DFT results

Calculations on the (100) face of orthorhombic Pd4ZnAl [Pmn21, No. 31] (d_slab = 6.1 Å) with DFT-PBEsol yield a surface formation energy of 1.75 J m-2. Calculations on a Pb atom occupying a Bi lattice site (Pb_{Bi}) in hexagonal BiVS4 [P-6m2, No. 187] (1 out of 4) with BLYP (remark: doubtful: it includes the strain energy of another functional's geometry) yield an energy of substitution of 0.92 eV. With RPBE, we obtain for the (010) surface of TiO2 [Pnma] (5.7 Å film) (remark: doubtful: it includes the strain energy of another functional's geometry) a surface formation energy of 0.11 J m-2. Experiment gives TiO2 (rutile, P42/mnm) a mean surface energy of 2.2 J/m² (calorimetry). Calculations on orthorhombic In [Cmcm, No. 63] with DFT-PBEsol yield a density of states N(E) averaged over approximately EF ± 0.4 eV of 0.468 states/eV per atom, a ħω_p (directional average) of 10.14 eV and a direction-averaged ρλ of 7.310 10⁻¹⁶ Ω m². As measured, In (I4/mmm) has a plasma energy of 10.9 eV (unrestricted Drude plus two-Lorentz fit). Calculations on triclinic Ga4PAsSb2 [P1, No. 1] with DFT-r2SCAN yield a density of states N(E) averaged over approximately EF ± 0.4 eV of 0.032 states/eV per atom. With RPBE, we obtain for the (001) face of B20 MnSi [P213, No. 198] (d_slab = 9.0 Å) a WF of 3.95 eV. Calculations on a P atom occupying a S lattice site (P_{S}) in rock-salt PbS (1 out of 16) with DFT-PBE yield an a-axis lattice constant of 5.990 Å, a ⟨dNN⟩ (dopant site, 6-fold coordination) of 2.923 Å and a change in average atomic volume of -1.166 %. With DFT (LDA), we obtain for a neutral O interstitial in wurtzite MgS [P63mc] (under +1.6% of biaxial strain in the (0001) plane, 36-atom cell) a theoretical widest DOS gap near the Fermi level EF of 2.521 eV and a theoretical occupied-unoccupied gap of 2.521 eV. With revPBE, we obtain for the (010) face of orthorhombic ZrNb2 [Fmmm, No. 69] (d_slab = 9.9 Å) a theoretical band gap Eg of 0.00 eV. Calculations on a neutral N vacancy (V_{N}) (site 1 of 2) in tetragonal Nb4CN2 [I-4m2, No. 119] (cell size N_atoms = 35) with r²SCAN+SOC yield a density of states N(E) averaged over approximately EF ± 0.4 eV of 0.438 states/eV per atom. Calculations on the (010) face of orthorhombic GeSc2SeTe3 [Imm2, No. 44] (d_slab = 8.8 Å) with HSE03 yield an electron affinity of 3.82 eV. With DFT-PBE, we obtain for a Zn atom occupying a Ni lattice site (Zn_{Ni}) (site 2 of 2) in monoclinic RuCoNi2Si8 [P2/m, No. 10] (1 out of 4) an a-axis lattice constant of 6.781 Å, a b of 3.909 Å, a c of 6.732 Å, a ⟨dNN⟩ (dopant site, 8-fold coordination) of 2.505 Å and a change in average atomic volume of 2.950 %. Calculations on cubic Hg4Te3Se [P-43m, No. 215] with PET-OMat-S+D3(BJ) (machine-learned potential) yield a shear sound speed (polycrystalline) of 1.289 km s⁻¹ and a θD from elastic constants of 133.5 K. Calculations on the (110) face of orthorhombic ZrTiSi4 [F222, No. 22] (d_slab = 8.6 Å) with DFT-PBE yield a density of states N(E) averaged over approximately EF ± 0.2 eV of 0.644 states/eV per atom. Calculations on a P atom occupying a Te lattice site (P_{Te}) in trigonal W2Se3Te [P3m1, No. 156] (doped with 25% phosphorus) with PBE+D3(BJ) yield an a-axis lattice constant of 3.317 Å, a c of 12.90 Å, a ⟨dNN⟩ (dopant site, 3-fold coordination) of 2.423 Å and a change in average atomic volume of -1.834 %. With HSE06@PBE, we obtain for the (100) face of monoclinic Ge2Si [C2/m, No. 12] (6.0 Å film with H-terminated surfaces) a theoretical band gap Eg of 2.11 eV. Calculations on tetragonal V2Fe2BiSb [P-4m2, No. 115] with DFT (LDA) (remark: doubtful: it includes the strain energy of another functional's geometry) yield a ΔH_mix relative to VFeSb (F-43m) and VFeBi (F-43m) of 4.435 meV atom⁻¹. Calculations on orthorhombic Cu3Sn [Pmmn, No. 59] with DFT-PBE yield a formation energy of 0.00 eV/atom. As measured, Cu3Sn (Pmmn) has a formation enthalpy of -32.8 kJ/mol, or -0.085 eV/atom (orthorhombic Cu3Ti type). Calculations on the (110) face of GaP (d_slab = 3.8 Å) with HSE06@PBE yield an electron affinity of 3.47 eV. As measured, it has an electron affinity of 3.45 eV (single crystal, (110) face, cleaved surface, approximate preliminary value, photoemission). With DFT-PBEsol, we obtain for monoclinic ZrTiGe2Si2 [P2, No. 3] (remark: doubtful: it includes the strain energy of another functional's geometry) a formation energy of -0.57 eV/atom. With DFT-PBEsol, we obtain for Cd2ZnTe3 [C2] a θD from elastic constants of 178.7 K. Calculations on a two-dimensional crystal of SnGeSe2S2 with PBE+D3+SOC yield a theoretical band gap Eg of 0.54 eV. With DFT-r2SCAN, we obtain for the (110) surface of zinc-blende InSb [F-43m] (4.6 Å film) an electron affinity of 3.71 eV. When it is measured, the electron affinity is 4.59 eV (single crystal, (110) face, photoelectric threshold minus gap). With HSE06@PBE, we obtain for a two-dimensional crystal of monoclinic WMoO6 [Pm, No. 6] (2-layer stack) (remark: doubtful) an ionization potential (IP) of 9.96 eV.